How well do first-principles methods describe Ag2HgO2 (P41212)?

Volume. Calculations give 15.66 Å³/atom with r2SCAN+rVV10, 17.25 Å³/atom with HSE06 hybrid DFT and 16.2 Å³/atom with r2SCAN meta-GGA. Experiment gives 16.05 Å³/atom (diffraction).